HSE06 gives CsMg4Sb3 [P4/mmm] (at 2 GPa) a mean atomic volume of 30.0 Å3/atom.

PBEsol gives L12-ordered Fe₃Pt a mean atomic volume of 12.4 Å3/atom. Experimentally, it has a volume of 12.97 Å³/atom (diffraction).

HSE06 predicts that monoclinic AsInS [#11] (+1.6% uniaxial strain along [100]) has a mean atomic volume of 23.2 Å3/atom.

PBEsol gives Ca2MgO3 [P-3m1] a mean atomic volume of 12.1 Å3/atom.